In experiments on YPb3 (Pm-3m), the volume is 28.05 Å³/atom (diffraction). With SCAN, we obtain for YPb3 [Pm-3m] a volume of 28 Å³/atom.